Computed values

Ge3SiO8 (space group P2/m), +2% biaxial strain in the (100) plane | LDA | hole mass (harmonic mean over directions) 1.407 m_e
Mn2Co3Ni3 (space group Pmm2), +2.25% shear strain between [100] and [001] | PBEsol | density of states within about 0.2 eV of the Fermi level 1.432 states/eV per atom | spin polarisation near the Fermi level 46.78 % | largest spin moment on one atom 2.432 μB | energy relative to the unstrained cell 2.904 meV/atom | shear stress 3.973 GPa
CaCN2 (space group R-3m), +0.5% biaxial strain in the (0001) plane | PBEsol | mean electron mass 0.60 electron masses
WCr$_3$O$_{12}$ (space group Pm), (001) in-plane biaxial strain of +1.5% | rVV10 | energy relative to the unstrained cell 1.279 meV/atom | mean in-plane stress, positive in tension 1.129 GPa
ZrPtS$_4$ (space group P2/m), under uniaxial strain of +2% in the [010] direction | PBE+D3(BJ) | calculated band gap 0.52 eV
K$_2$ZrMoO$_6$ (space group P4/mmm), P = 8 GPa | r2SCAN | volume 12.7 Å³ per atom
YNbCoAu (space group Amm2), P = 3 GPa | PBEsol | density of states within about 0.2 eV of the Fermi level 0.526 states/eV per atom | mean Fermi velocity 3.416 10⁵ m/s
CuSbS$_2$ (space group R3m) | r2SCAN | energy of formation -0.05 eV per atom [measured: CuSbS2 (Pnma): formation enthalpy -127 kJ/mol, or -0.329 eV per atom (at 298 K, by electromotive force measurements)]
Cd2Ge2N3Br3 (space group R3) | r2SCAN | density 5.907 g/cm³ | mean distance to the nearest neighbour 2.202 Å | lattice constant a 5.762 Å | lattice constant c 19.12 Å | mean distance from the Br site to its 2 nearest neighbours 2.658 Å
2H-GaSb, (10$\bar{1}$0) in-plane biaxial strain of -2% | r2SCAN | volume 28.0 Å³ per atom
W$_5$B$_2$Si (space group I4/mcm) | r2SCAN | density of states within about 0.4 eV of the Fermi level 0.496 states/eV per atom
WTe2, sheet, +1% biaxial strain in its plane | Stillinger-Weber (force field) (remark: without LO-TO splitting) | top optical phonon 264 cm⁻¹
PbSi3 (space group R3m) | WC | volume 24.3 Å³ per atom
WTa$_3$N$_2$ (space group Imm2) | r2SCAN | energy of formation -0.78 eV per atom
Li2NiHfS4 (space group P2/m) | HSE06 | calculated band gap 1.40 eV
rock-salt TiN | PBE | bulk modulus 279 GPa [measured: bulk modulus 292 GPa]
HfSn$_2$Se$_6$ (space group P$\bar{3}$m1) | rev-vdW-DF2 | energy of formation -0.67 eV per atom
hexagonal Y2O2S (space group P-3m1) | AM05 | calculated smallest direct gap 3.323 eV
Al$_4$HfZrC$_5$ (space group R3m), P = 6 GPa | LDA | lattice constant a 3.273 Å | lattice constant c 40.09 Å | density 5.862 g/cm³ | mean distance to the nearest neighbour 2.048 Å | shortest distance from Al to its first shell of neighbours 1.909 Å | longest distance from Al to its first shell of neighbours 2.135 Å
Pb$_3$HfZr$_2$O$_9$ (space group P4/mmm) | SevenNet-l3i5 (machine-learned potential) (remark: without LO-TO splitting) | top optical phonon 718 cm⁻¹
Ag$_3$AsS$_3$ (space group C2/c), under uniaxial strain of -1% in the [001] direction | PBE+D3 | mean electron mass 0.96 electron masses
NaCl-type GaN | PET-OMAD-S (machine-learned potential) | volume 9.4 Å³ per atom [measured: GaN (P63mc): volume 11.52 Å³/atom (diffraction)]
Cs4BaBr6 (space group R-3c), +1.2% uniaxial strain along [11-20] | HSE06@PBE | calculated band gap 5.36 eV
In$_3$Ga$_2$Al$_2$P$_7$ (space group R3m), (10$\bar{1}$0) in-plane biaxial strain of +2.4% | LDA | hole mass (harmonic mean over directions) 0.204 m_e | energy relative to the unstrained cell 11.73 meV/atom | mean in-plane stress, positive in tension 3.533 GPa